{"compound": "V5Ir4Pd", "space_group": "P4/mmm", "method": "PET-MAD-S 1.6 (machine-learned potential)", "formation energy from the elements [eV atom⁻¹]": -0.5}
{"compound": "W2Co3Ni3", "space_group": "R32, rhombohedral", "method": "r²SCAN", "DOS near EF (about ±0.2 eV) [states/eV per atom]": 0.655}
{"compound": "ordered LaNiSn0.5Si0.5N", "space_group": "P4mm, tetragonal", "method": "GGA-PBEsol", "formation energy from the elements [eV atom⁻¹]": -1.0}
{"compound": "V2CoNiSi2", "space_group": "P-4m2", "method": "revTPSS", "computed bandgap energy [eV]": 0.0}
{"compound": "BN", "space_group": "F-43m", "observed": "refractive index 2.117 (zincblende, nominally at 540-590 nm)", "method": "r²SCAN", "photon energy at which the absorption coefficient reaches 10 μm⁻¹ [eV]": 9.544, "optical reflectivity at a wavelength of 589 nm [%]": 12.73, "589 nm refractive index": 2.110, "k at 589 nm": 0.000, "193 nm refractive index": 2.335, "k at 193 nm": 0.000}
{"compound": "CH2ClI", "space_group": "Pna2_1, orthorhombic", "system": "biaxial ε∥ = -0.5%, (001) plane", "method": "r²SCAN+D3(BJ)", "maximum first-shell Cl–neighbour separation r_max [Å]": 1.770}
{"compound": "WNi7", "space_group": "P-6m2, hexagonal", "system": "+3% uniaxial deformation along [1-100]", "method": "WC", "DOS near EF (about ±0.2 eV) [states/eV per atom]": 1.028}
{"compound": "In4As3", "space_group": "R-3m", "system": "at 4 GPa", "method": "optPBE-vdW", "DOS near EF (about ±0.2 eV) [states/eV per atom]": 0.451}
{"compound": "EuNiGa6", "space_group": "P4/mmm", "method": "GGA-PBEsol", "net magnetic moment μ [Bohr magnetons per atom]": 0.9}
{"compound": "Nb4Mo2Co7", "space_group": "R3m", "method": "MACE-MPA-0 (machine-learned potential)", "stiffness matrix element C44 [GPa]": 73.10, "Poisson's ratio (Hill)": 0.327, "longitudinal wave velocity of the polycrystalline aggregate [km/s]": 5.847, "S-wave velocity of the polycrystalline material [km/s]": 2.966, "Debye temperature derived from elastic moduli [K]": 416.1}
{"compound": "Y2AuCu", "space_group": "Fm-3m, cubic", "method": "GGA-PBEsol", "cell volume per atom [Å3/atom]": 21}
{"compound": "YbFCl", "space_group": "P4/nmm, tetragonal", "method": "TASK", "electron band mass [mₑ]": 0.50}
{"compound": "ordered MnSe0.5Te0.5", "space_group": "P3m1, trigonal", "system": "in the Cd2SeTe lattice", "method": "r²SCAN+rVV10", "net magnetic moment μ [Bohr magnetons per atom]": 2.5}
{"compound": "AuSn2Bi", "space_group": "P4/mmm", "method": "PET-OMat-S (machine-learned potential)", "Debye temperature derived from elastic moduli [K]": 119.3}
{"compound": "TaNb2WS8", "space_group": "Imm2, orthorhombic", "method": "r²SCAN+rVV10", "DOS near EF (about ±0.4 eV) [states/eV per atom]": 0.542}
{"compound": "Ag8Ni", "space_group": "I4/mmm", "method": "SevenNet-l3i5 (machine-learned potential)", "cell volume per atom [Å3/atom]": 17}
{"compound": "HfSnPtSe6", "space_group": "R3", "method": "r²SCAN+rVV10", "directional harmonic mean hole mass ⟨1/mh*⟩⁻¹ [mₑ]": 0.497}
{"compound": "YHfNi2", "space_group": "P4/mmm, tetragonal", "method": "SOGGA", "minimum optical phonon frequency ω_min at the Γ point (imaginary modes negative) [cm^-1]": 78.43}
{"compound": "zinc metavanadate (ZnV2O6)", "space_group": "C2, monoclinic", "system": "-3% uniaxial deformation along [100]", "observed": "unstrained ZnV2O6 (C2/m): smallest direct gap 2.6 eV (powder, diffuse reflectance)", "method": "HSE", "computed lowest direct band-gap energy E_dir [eV]": 4.019}
{"compound": "C2As2F12N2Te4", "space_group": "P2_1/c, monoclinic", "method": "r²SCAN+rVV10", "remark": "doubtful", "directional harmonic mean hole mass ⟨1/mh*⟩⁻¹ [mₑ]": 4.146}
{"compound": "ordered Ga0.6Al0.4As", "space_group": "I-4m2, tetragonal", "system": "+2% equibiaxial strain in (001), other strain components zero", "method": "GGA-PBEsol", "strain energy per atom [meV atom⁻¹]": 8.364, "average in-plane normal stress (+ tensile, − compressive) [GPa]": 2.929}
{"compound": "A15 Nb3Pt", "system": "-3% equibiaxial strain in (110), other strain components zero", "method": "r²SCAN", "DOS near EF (about ±0.2 eV) [states/eV per atom]": 1.148, "strain energy per atom [meV atom⁻¹]": 50.49, "average in-plane normal stress (+ tensile, − compressive) [GPa]": -16.97}
{"compound": "ordered In0.5Ga0.5P0.5As0.5", "space_group": "Pmm2, orthorhombic", "system": "+1.6% equibiaxial strain in (001), other strain components zero", "method": "PET-OMAD-S (machine-learned potential)", "strain energy per atom [meV atom⁻¹]": 5.256, "average in-plane normal stress (+ tensile, − compressive) [GPa]": 2.109}
{"compound": "ordered MgHf0.5Ti0.5N2", "space_group": "P-1, triclinic", "system": "ordered P-1 structure", "method": "r²SCAN-L", "remark": "doubtful: the cells may differ in a second way, such as a distortion that only some of them made, so their differences needn't come from the stated change", "directional harmonic mean hole mass ⟨1/mh*⟩⁻¹ [mₑ]": 0.468}
{"compound": "Ba4Mg3Cu", "space_group": "P4/mmm, tetragonal", "method": "HSE", "cell volume per atom [Å3/atom]": 40}
{"compound": "MgNi5Sn", "space_group": "P4/mmm, tetragonal", "system": "in the MgPd5Sn lattice", "method": "PBEsol+DMFT", "computed bandgap energy [eV]": 0.0}
{"compound": "Cd3ZnHg2O6", "space_group": "C2/c, monoclinic", "method": "r²SCANh", "remark": "doubtful: it includes the strain energy of another functional's geometry", "configurational energy relative to the ordered C2/m structure containing 67% unlike pairs [meV atom⁻¹]": 1.946}
{"compound": "InGa6P4Sb3", "space_group": "Cm, monoclinic", "system": "+0.5% uniaxial deformation along [010]", "method": "HSE", "computed bandgap energy [eV]": 0.8}
{"compound": "Li2ZnSi", "space_group": "F-43m, cubic", "method": "vdW-DF-cx", "minimum optical phonon frequency ω_min at the Γ point (imaginary modes negative) [cm^-1]": 191.5}
{"compound": "CsNaPdSi2", "space_group": "P-6m2, hexagonal", "method": "GGA-PBEsol", "directional harmonic mean hole mass ⟨1/mh*⟩⁻¹ [mₑ]": 0.434, "polycrystalline shear modulus in the Voigt-Reuss-Hill approximation [GPa]": 8.79, "polycrystalline Young's modulus (Hill) [GPa]": 23.36, "Poisson's ratio (Hill)": 0.328}
{"compound": "MgAuAg", "space_group": "I4mm, tetragonal", "method": "OFR2", "DOS near EF (about ±0.2 eV) [states/eV per atom]": 0.296, "avg. Fermi velocity vF [10⁵ m/s]": 11.66}
{"compound": "NbW3Se7Te", "space_group": "P3m1, trigonal", "method": "r²SCAN+rVV10", "DOS near EF (about ±0.4 eV) [states/eV per atom]": 0.261}